Simulation summary

Compound & Symmetry & System & observed & Functional & Result \\
\hline
L10 AuCu & P4/mmm & +1% biaxial strain in the (001) plane, other dimensions held & - & GGA-PBEsol & mean nearest-neighbor separation 2.718 Å; d$_{min}$(Au–first shell) 2.718 Å; longest Au bond length in the first coordination shell 2.828 Å \\
4H-silicon carbide & P6$_3$mc & -1% biaxial strain in the (0001) plane & unstrained SiC (4H, P63mc): electron mass = 0.36 m_e (conductivity) & GGA-PBE & electron effective mass m* 0.35 mₑ \\
KZn2Ga2 & P4/nmm & - & - & PW91 & ΔE$_f$ -0.05 eV atom⁻¹ \\
ilmenite-type magnesium metastannate & - & - & - & LDA & C$_{33}$ 240.8 GPa; C$_{44}$ 77.16 GPa; Poisson's ratio from the Hill-averaged bulk and shear moduli 0.270; longitudinal wave velocity of the polycrystalline aggregate 6.875 km/s; shear sound speed (polycrystalline) 3.861 km/s; θ$_D$ from elastic constants 574.3 K \\
CoWP & Pnma & - & - & GGA-PBEsol & average DOS within approximately ±0.4 eV of the Fermi level 0.618 states/eV per atom \\
Sc$_4$TiN$_4$P & Cm & - & - & MACE-MPA-0 (machine-learned potential) & average volume per atom 12.3 Å³ per atom \\
Ge$_5$Si$_{11}$ & Pm & +1% biaxial strain in the (001) plane, other dimensions held & - & PBE0@PBE & calculated VBM–CBM gap 1.67 eV \\
LiGeTaO$_5$ & C2/c & +2.4% uniaxial strain along [010] & - & PET-OMat-S (machine-learned potential) & elastic strain energy 3.361 meV per atom; longitudinal stress in uniaxial tension (+) or compression (−) 3.415 GPa \\
LiAg$_3$O$_2$ & Ibam & +2.25% biaxial strain in the (001) plane & - & PET-OMAD-S (machine-learned potential) & elastic strain energy 5.446 meV per atom; mean in-plane normal stress in the tension-positive convention 2.781 GPa \\
Ru & Fm-3m & - & Ru (P63/mmc): volume = 13.55 Å³/atom (diffraction) & vdW-DF2 & average volume per atom 15.0 Å³ per atom \\
α-tin(II) pyrophosphate & P2$_1$/c & -1.5% biaxial strain in the (001) plane & unstrained Sn2P2O7 (P-1): volume = 15.01 Å³/atom (93 K, diffraction) & MACE-MPA-0 (machine-learned potential) & average volume per atom 16.0 Å³ per atom \\
Ca$_8$ZnCdO$_{10}$ & R$\bar{3}$m & - & - & MACE-MPA-0 (machine-learned potential) & average volume per atom 13.6 Å³ per atom \\